Simulation summary

crystal  symmetry  case  functional  remark  result  measured
BaAg2GaGe  I-4m2  -  r2SCAN meta-GGA  -  density of states within about 0.2 eV of the Fermi level 0.487 states/eV per atom; Drude plasma energy (mean over directions) 5.143 eV; Drude plasma energy (in the basal plane) 5.874 eV; Drude plasma energy (along c) 3.214 eV; resistivity times mean free path, ρλ (mean over directions) 13.65 10⁻¹⁶ Ω m²; resistivity times mean free path, ρλ (in the basal plane) 10.57 10⁻¹⁶ Ω m²  -
CaLaZnNbO6  P1, triclinic  -  HSE06 hybrid DFT  -  volume 12 Å³/atom  -
HfZrGe2O8  Cm, monoclinic  P = 10 GPa  r2SCAN meta-GGA  -  volume 12 Å³/atom  -
cobalt boride CoB  Cmcm, orthorhombic  -  r2SCAN meta-GGA  -  density of states within about 0.2 eV of the Fermi level 0.325 states/eV per atom; mean Fermi velocity 3.296 10⁵ m/s; Drude plasma energy (mean over directions) 3.662 eV; resistivity times mean free path, ρλ (mean over directions) 13.38 10⁻¹⁶ Ω m²  -
aluminum selenide Al2Se3  Cc, monoclinic  -  DFT (PBEsol)  without LO-TO splitting  highest zone-center phonon frequency 416 cm-1  -
intermetallic Co2NiGa3  P4/mmm, tetragonal  -  HSE06 hybrid DFT  -  calculated band gap 0.0 eV  -
strontium lutetium oxide Sr3Lu4O9  R32, rhombohedral  -  DFT-LDA  doubtful: it includes the strain energy of another functional's geometry  formation energy -3.6 eV/atom  -
InB3SbAs3  Pm, monoclinic  -  HSE06 hybrid DFT  -  volume 18 Å³/atom  -
Sn4ZnPbS2Te4  Cm, monoclinic  -  DFT (PBEsol)  -  lowest optical phonon at the zone centre (negative if imaginary) 34.08 cm⁻¹  -
YB2C2  P4/mbm, tetragonal  -  r2SCAN meta-GGA  -  density of states within about 0.2 eV of the Fermi level 0.173 states/eV per atom  -
Ag2PdF3Br  Amm2, orthorhombic  -  DFT (PBEsol)  -  formation energy -0.8 eV/atom  -
Ba2InO3F  P4/nmm, tetragonal  -  HISS  -  calculated band gap 4.5 eV  band gap = 4.28 eV (powder, diffuse reflectance)
yttrium vanadium sulfide YVS4  I41/a, tetragonal  -  PBEsol+U  -  hole mass (harmonic mean over directions) 1.202 m_e  -
barium platinum bismuth oxide BaPtBiO6  P312, trigonal  [11-20] axis strained uniaxially by -1%  MS2  -  density of states within about 0.2 eV of the Fermi level 0.879 states/eV per atom  -
NaIn3P2Te2  P-4m2, tetragonal  ε_biax = -2% in the (001) plane  r2SCAN meta-GGA  -  volume 31 Å³/atom  -
aluminum indium phosphide AlIn3P4  P-43m, cubic  [111] axis strained uniaxially by -3%  PBE0  -  calculated band gap 2.6 eV  AlIn3P4 (alloy, P63mc): band gap = 2.05 eV (nanostructure, 300 K, cathodoluminescence)
intermetallic Y2InGa  Amm2, orthorhombic  -  HSE06 hybrid DFT  -  density of states within about 0.2 eV of the Fermi level 0.639 states/eV per atom  -
yttrium iridium hydride YIrH6  R-3m, rhombohedral  -  revTPSS  -  hole mass (harmonic mean over directions) 0.309 m_e  -
sodium lithium cadmium oxide NaLiCd3O4  Cm, monoclinic  -  DFT-LDA  -  calculated band gap 0.5 eV  -
RbGaSbH  P3m1, trigonal  -  DFT (PBEsol)  doubtful: two programs disagree under PBEsol  mean electronic relative permittivity 9.613; long-wavelength refractive index (mean over directions) 3.100  -
Pb2TiSiO6  P4/mmm, tetragonal  -  DFT (PBEsol)  without LO-TO splitting  highest zone-center phonon frequency 715 cm-1  -
cadmium mercury zinc telluride CdHgZnTe3  Pmm2, orthorhombic  -  DFT (PBEsol)  -  shear modulus (Hill average) 16.71 GPa; Young's modulus (Hill average) 44.52 GPa; Poisson's ratio (Hill average) 0.332; longitudinal speed of sound in a polycrystal 3.179 km/s; transverse speed of sound in a polycrystal 1.594 km/s  -
Lu2C3N6  R32, rhombohedral  biaxially strained by +2.25% in the (10-10) plane, cell otherwise fixed  r2SCAN meta-GGA  -  energy relative to the unstrained cell 13.29 meV/atom; mean in-plane stress, positive in tension 5.984 GPa  -
K2ZrTeO6  Fm-3m, cubic  -  DFT (PBEsol)  -  Poisson's ratio (Hill average) 0.227; longitudinal speed of sound in a polycrystal 7.852 km/s; transverse speed of sound in a polycrystal 4.668 km/s; elastic Debye temperature 654.4 K  -